Crystal; Space group; Case; Method; Remark; Result; lab value
MgY2Ag (110) surface; P4/mmm; 10.4 Å slab; HISS; -; calculated E_gap 0.0 eV; -
Sc8C4Sb2AsP; Imm2; -; DFT (PBEsol); -; "density of states N(E) averaged over approximately EF ± 0.4 eV 0.290 states/eV per atom; mixing enthalpy with respect to P-6m2 Sc4C2SbAs and P-6m2 Sc4C2SbP 2.931 meV atom⁻¹"; -
Pd3Sn (100) surface; I4/mmm; 8.1 Å slab; SOGGA; -; density of states N(E) averaged over approximately EF ± 0.2 eV 0.517 states/eV per atom; -
sodium nickel oxide (010) surface; Pmmn; 6.8 Å slab; DFT (PBEsol); doubtful; ionisation energy 3.9 eV; -
SrMg4Ag2; P42/mnm; (001) surface, 11.4 Å film; vdW-DF-C09; -; calculated E_gap 0.0 eV; -
Co4B6O13; I-43m; N substituting for O (4-fold site), 1 in 26; r2SCAN meta-GGA; not the ground state; "unit-cell edge length a 7.446 Å; doped-site bond distance d_avg, averaged over the 4 nearest neighbours 1.917 Å; ΔV_atom/V_atom -0.816 %"; -
Cs2TeCl4Br2; I4/mmm; -; PET-OMat-S (machine-learned potential); without LO-TO splitting; top zone-centre optical mode 256 cm^-1; -
TiVO4 (010) surface; Imm2; 5.6 Å slab; SOGGA; -; electron work function 4.6 eV; -
BeCd3O4; Pmn21; In(Cd) (site 2 of 2), 1/12 substitution; r2SCAN meta-GGA; -; substitution energy E_sub -0.8 eV; -
V2CoNiSi2 (11-20) surface; R-3m; 7.6 Å slab; r2SCAN meta-GGA; -; net magnetization 0.5 μB/atom; -
La2MnPt9; P4/mmm; neutral Mn-on-Pt antisite (site 1 of 4), 24-atom cell; DFT (PBEsol); -; "density of states N(E) averaged over approximately EF ± 0.4 eV 0.618 states/eV per atom; electron spin polarization in an energy window around EF 20.79 %; total magnetization of the cell 13.11 μ_B; largest local magnetic moment (spin contribution) 3.811 μ_B"; -
Ti5Ni3 (110) surface; P4/mmm; 4.2 Å slab; HISS; doubtful: it includes the strain energy of another functional's geometry; surface energy γ 2.0 J m-2; -
Sc4RhZnGa2; R-3m; neutral Ga(Zn), cell size N_atoms = 32; vdW-DF2; -; density of states N(E) averaged over approximately EF ± 0.4 eV 0.619 states/eV per atom; -
Ta5Pt; Cmmm; -; EAM (force field); without LO-TO splitting; top zone-centre optical mode 162 cm^-1; -
CdZn7S6Te2; P3m1; I substituting for Te (site 1 of 2), 25% I; HSE06 hybrid DFT; doubtful: the moment doesn't fit the electron count, so bands are partly filled on this k-mesh; "calculated energy gap between occupied and unoccupied states 0.000 eV; total magnetization of the cell 0.778 μ_B; largest local magnetic moment (spin contribution) 0.215 μ_B"; -
Nb3Rh; Fm-3m; neutral v(Rh), niobium-rich, 32 atoms/cell; DFT (PBEsol); -; defect formation energy 2.7 eV; -
WMoS2Se2; C2/m; sheet, 3 layers; vdW-DF3-opt2; -; calculated E_gap 1.0 eV; WMoS2Se2 (alloy, P63/mmc): optical gap = 1.74 eV (nanostructure, UV-Vis absorbance)
Pd4Pt4In; I4/mmm; -; N12; -; V/N 15 Å3/atom; -
Hf3ZrTaS10; P3m1; Ti(Hf) (site 2 of 3), 1/9 substitution; r2SCAN+D3(BJ); -; density of states N(E) averaged over approximately EF ± 0.4 eV 0.256 states/eV per atom; -
Co2CuSn4; R-3m; (10-11) surface, 10.5 Å film; MACE-MPA-0 (machine-learned potential); -; surface energy γ 0.9 J m-2; -
Na3LiMn2Br4Cl4; Pm; -; PBEsol+DMFT; -; "largest local d moment surviving at long times in the paramagnet 4.879 μ_B; largest instantaneous d-shell moment m_inst 4.890 μ_B"; -
CaSn4Se6; -; (100) slab, thickness: approx. 9 Å, indexing: ordered cell, substitution: Te for outermost Se; r2SCAN meta-GGA; -; electron work function 4.9 eV; -
Mg3Mn2SnBr18; P-1; -; MACE-MPA-0 (machine-learned potential); -; "Voigt–Reuss–Hill shear modulus 11.40 GPa; E_Hill 27.97 GPa; highest phonon frequency at q = 0 for the cell used in the calculation 235.1 cm^-1; mixing enthalpy with respect to R-3 MgSnBr6 and R-3 MgMnBr6 2.989 meV atom⁻¹; VRH Poisson's ratio 0.227; polycrystalline P-wave velocity 2.770 km s⁻¹"; -
ScAuAg; -; (100) film, about 9 Å thick; DFT (PBEsol); -; density of states N(E) averaged over approximately EF ± 0.2 eV 0.597 states/eV per atom; -
Mg3Cd3Zn2Se8; P-4; Sb substituting for Cd (site 2 of 2), 1 in 6; MS1; doubtful; "total magnetization of the cell 0.185 μ_B; largest local magnetic moment (spin contribution) 0.046 μ_B"; -
WMn2Si; Cmmm; -; r2SCAN meta-GGA; -; "unit-cell edge length a 5.696 Å; cell length b 5.697 Å; lattice constant c 2.942 Å; crystal density 11.19 g/cc; average distance from each atom to its closest neighbor 2.494 Å; mean bond length at the W site for 8-fold coordination 2.494 Å"; -
Ti2Ni3Si4; Cmce; (110) surface, 7.0 Å film; r2SCAN meta-GGA; -; "average distance from each atom to its closest neighbor 2.323 Å; vertical distance between the film's topmost and bottommost nuclei 6.335 Å; shortest interatomic distance 2.207 Å"; -
KBiSSe; R3m; neutral Se-on-S antisite, 28-atom cell, from the pure elements; HSE06 hybrid DFT; -; defect formation energy 0.0 eV; -
Y5Co2Cu; Fmmm; neutral Cu-on-Co antisite, 32-atom cell, from the pure elements; r2SCAN meta-GGA; -; defect formation energy -0.1 eV; -
ordered CdS0.2Te0.8 (100) surface; I-4m2; 6.8 Å slab; DFT (PBEsol); -; ionisation energy 5.2 eV; -
NbVC (100) surface; Pnma; 15.7 Å slab; vdW-DF3-opt2; -; density of states N(E) averaged over approximately EF ± 0.2 eV 0.655 states/eV per atom; -
monoclinic zinc tungstate; -; Si(Zn), 1/4 substitution; DFT-LDA; doubtful: the moment doesn't fit the electron count, so bands are partly filled on this k-mesh; "calculated largest spacing between adjacent energy levels near the Fermi level 2.877 eV; calculated energy gap between occupied and unoccupied states 0.000 eV"; -